When BiCaPd(100) surface (Pnma, no. 62) (d_slab = 7.4 Å) is calculated with HSE06, the density of states within about 0.2 eV of the Fermi energy is 0.440 states/eV per atom.

We ran PBEsol on neutral B_{Rh} (14-fold site) in B2CoMg2Rh5 (P4/mbm, no. 127) (cell size N_atoms = 40) and found that its density of states within about 0.4 eV of the Fermi energy is 0.541 states/eV per atom, its spin polarisation near the Fermi level is -27.34 %, its total spin magnetic moment of the cell is 8.612 μ_B and its largest single-site spin moment (m_max) is 1.997 μ_B.

When a neutral Au vacancy in AuCu7 (Fm-3m) (32-atom cell) is calculated with r2SCAN, the density of states within about 0.4 eV of the Fermi energy is 0.301 states/eV per atom.

We ran PET-MAD-S 1.6 (machine-learned potential) on Zn3CdGe2Pb2As8 (C2) and found that its S-wave velocity of the polycrystalline material is 2.240 km s⁻¹ and its Debye characteristic temperature from elastic data is 253.4 K.

When the (010) surface of ScIn4N5 (Cm) (3.5 Å film) is calculated with HSE06, the average nearest-neighbor distance is 2.024 Å, the slab thickness between the outermost nuclei is 2.553 Å and the shortest interatomic distance is 2.004 Å.

When Sc_{Ca} (8-fold site) in Ag5Ca4Mg (P4/mmm, no. 123) (on 1 of 16 sublattice sites) is calculated with vdW-DF-C09 (remark: doubtful: it includes the strain energy of another functional's geometry), the substitution energy E_sub is 0.21 eV.

When Cl_{S} (site 3 of 3) in RbS5Tl (Cm, no. 8) (on 1 of 20 sublattice sites) is calculated with LAK, the calculated ε(lowest unoccupied) − ε(highest occupied) is 0.604 eV.

When BiGa2P (I-42d, no. 122) is calculated with r2SCAN, the enthalpy of formation is -0.21 eV per atom.

We ran r2SCAN on neutral v_{O} (site 3 of 3) in MnO8V3Zn2 (C2/m, no. 12) (28-atom supercell, referenced to the pure elements) (remark: doubtful: the cell isn't fully relaxed) and found that its formation energy E_f is 4.87 eV.

When neutral V_{Zn} in a sheet of SeSnTeZn (36-atom supercell, referenced to the pure elements) is calculated with r2SCAN+SOC (remark: doubtful: it includes the strain energy of another functional's geometry), the formation energy E_f is 1.80 eV.

When Br2Cl2MgRb2(100) surface (I4/mmm, no. 139) (d_slab = 10.0 Å) is calculated with PBEsol, the calculated lowest direct band-gap energy E_dir is 4.047 eV.

We ran PBEsol on AlC2Ta2Zr3 (P3m1, no. 156) and found that its density of states within about 0.2 eV of the Fermi energy is 0.646 states/eV per atom.

We ran PBEsol on Bi_{Ca} (next to 5 Br and 1 Cl) in ordered CaBr1.5Cl0.5 (Pm, no. 6) (on 1 of 8 sublattice sites) and found that its total spin magnetic moment of the cell is 1 μ_B and its largest single-site spin moment (m_max) is 0.308 μ_B.

We ran HSE06 on neutral C_{i} in Ga8PtY2 (P4/mmm, no. 123) (cell size N_atoms = 44) and found that its density of states within about 0.4 eV of the Fermi energy is 0.270 states/eV per atom.

We ran DD-r2SCANH on a neutral Mg vacancy (site 2 of 4) in Mg4Sn3Ge3O16 (P3m1) (26-atom cell) (remark: doubtful: the k-mesh, or the interpolation on it, may be too coarse) and found that its calculated ε(lowest unoccupied) − ε(highest occupied) is 0.647 eV.

We ran r2SCAN+D3(BJ) on neutral V_{Se} (next to 3 Ba, 1 Ca and 2 Sr) in Ba2CaSe4Sr (P2/m, no. 10) (32-atom supercell, referenced to the pure elements) (remark: doubtful: it includes the strain energy of another functional's geometry) and found that its formation energy E_f is 5.28 eV.

We ran r2SCAN+D3(BJ) on Y substituting for Sn in α-PbO2-type SnO2 (Pbcn) (1 in 8) and found that its substitution energy E_sub is -2.42 eV.

We ran TASK on AgMgP (F-43m, no. 216) and found that its electron band mass is 0.12 m0.

When Cu substituting for Ta in M-YTaO4 (C2/c) (25% Cu) is calculated with HSE12s, the total spin magnetic moment of the cell is 2 μ_B and the largest single-site spin moment (m_max) is 0.777 μ_B.

When a two-dimensional structure of CoI3 (R-3, no. 148) (layer count 1) is calculated with r2SCAN+rVV10, the electron affinity is 4.60 eV.

We ran HSE03+SOC on orthorhombic CsIO4(001) surface (d_slab = 21.6 Å) and found that its electron affinity is 3.88 eV.

We ran r2SCAN on AuS4V2(110) surface (Imm2, no. 44) (d_slab = 9.2 Å) and found that its surface energy γ is 0.96 J m-2.

We ran DD-r2SCANH on Zn substituting for B (site 2 of 2) in strontium tetraborate (SrB4O7) (Pmn21) (1-in-16 replacement) and found that its calculated widest band gap in the vicinity of the Fermi level is 6.451 eV, its calculated ε(lowest unoccupied) − ε(highest occupied) is 3.740 eV, its total spin magnetic moment of the cell is 1 μ_B and its largest single-site spin moment (m_max) is 0.403 μ_B. When undoped SrB4O7 (orthorhombic Pmn21) is measured, the optical gap is 10.33 eV (optical absorption edge).

We ran evGW0@r2SCAN on neutral V_{H} (site 3 of 3) in H6Mg2Sr (P4/mmm, no. 123) (cell size N_atoms = 72) (remark: doubtful) and found that its calculated widest band gap in the vicinity of the Fermi level is 2.505 eV.

When Sb_{Mo} (site 3 of 4) in Mo4Se10Ta (P1, no. 1) (on 1 of 8 sublattice sites) is calculated with BEEF-vdW, the density of states within about 0.4 eV of the Fermi energy is 0.297 states/eV per atom.

When a film, in (100) orientation, of Au8Pd2Y (thickness t ≈ 7 Å (ordered-cell indices), Cu substitution at the outermost Au sites) is calculated with MVS (remark: doubtful), the density of states within about 0.2 eV of the Fermi energy is 0.406 states/eV per atom.

We ran PBEsol on a film, in (001) orientation, of Al2NiTi (thickness t ≈ 12 Å (ordered-cell indices), Ge substitution at the outermost Al sites) and found that its density of states within about 0.2 eV of the Fermi energy is 0.783 states/eV per atom.

We ran r2SCAN on Cu_{Pt} (site 2 of 2) in Fe4NiPt3 (P4/mmm, no. 123) (doped with 8.33% copper) and found that its lattice parameter a is 2.687 Å, its c-axis length is 14.61 Å, its mean dopant–neighbour distance over the 12 closest atoms is 2.669 Å and its per-atom volume change ΔV/V0 is -0.822 %.

We ran HSE12 on the (10-10) surface of Mg2Ge (P-62m) (18.5 Å film) and found that its density of states within about 0.2 eV of the Fermi energy is 0.128 states/eV per atom.

When delafossite PdCoO2 (R-3m) is calculated with PBEsol+DMFT, the largest persistent d-electron local moment in the paramagnet is 0.095 μ_B and the largest equal-time local magnetic moment of any d shell is 1.031 μ_B.

We ran HSE06 on KO3Ta(001) surface (C2/c, no. 15) (d_slab = 10.5 Å) and found that its calculated lowest direct band-gap energy E_dir is 5.286 eV. Experimentally, bulk KO3Ta (Pm-3m) has a smallest direct gap of 4.35 eV (single crystal, spectroscopic ellipsometry).

We ran PBEsol on Li_{Ir} in IrNb3 (Pm-3n, no. 223) (on 1 of 8 sublattice sites) and found that its substitution energy E_sub is 3.29 eV.